Simulation summary

Compound & Symmetry & Case & Method & Remark & Result & measured \\
\hline
Mn₂Fe₂Co & Cm & biaxially strained by +3.6% in the (001) plane & PBEsol & doubtful & density of states within about 0.2 eV of the Fermi level 1.464 states/eV per atom; spin polarisation near the Fermi level -9.44 %; largest spin moment on one atom 1.495 μB; energy relative to the unstrained cell 31.27 meV/atom; mean in-plane stress, positive in tension 12.38 GPa & - \\
Pb₂NbSnO₆ & P4/mmm & - & r2SCAN & - & volume 14 Å³ per atom & - \\
antiferrodistortive SrTiO₃ & - & (001)-plane biaxial strain: -3%, cell clamped out of plane & PBE0 & - & calculated smallest direct gap 4.366 eV & unstrained SrTiO3 (perovskite, I4/mcm): band gap = 3.26 eV (single crystal, 3 K, optical absorption) \\
Li₉Sn₄ & P6₃/mmc & biaxially strained by +1.6% in the (0001) plane & PBE & - & strain normal to the (0001) plane -0.016 % & - \\
Ca₃PbF₈ & Cmmm & biaxially strained by +1.5% in the (001) plane & HSE06@PBE & - & calculated smallest direct gap 6.367 eV & - \\
vacancy-ordered double perovskite Cs₂SnI₆ & - & -1% strain applied along the [001] axis & PBE+D3(BJ) & without LO-TO splitting & top optical phonon 151 cm⁻¹ & - \\
CuSn₂ZnO₄ & P4/nmm & - & r2SCAN+D3(BJ) & - & volume 14 Å³ per atom & - \\
CuAu-I ordered In₀.₅Ga₀.₅As & P4̄m2 & - & HSEsol & - & calculated band gap 0.6 eV & In0.5Ga0.5As (alloy, F-43m): band gap = 0.72 eV (polycrystal, 300 K, direct, n = 5e16 to 2.5e18 cm-3, photoconductivity) \\
Cu₅ZnO₆ & Amm2 & - & MACE-MPA-0 (machine-learned potential) & without LO-TO splitting & top optical phonon 510 cm⁻¹ & - \\
Ag₃In & P3̄m1 & biaxially strained by -1.2% in the (0001) plane & LDA & - & density of states within about 0.2 eV of the Fermi level 0.264 states/eV per atom; energy relative to the unstrained cell 3.362 meV/atom; mean in-plane stress, positive in tension -2.602 GPa & - \\
Pt₂AgCu₅ & Cmmm & biaxially strained by +1.5% in the (010) plane & PBEsol & doubtful & density of states within about 0.2 eV of the Fermi level 0.371 states/eV per atom & - \\
ordered In₀.₅Al₀.₅Bi & P3m1 & - & WC & doubtful & density of states within about 0.2 eV of the Fermi level 0.034 states/eV per atom & - \\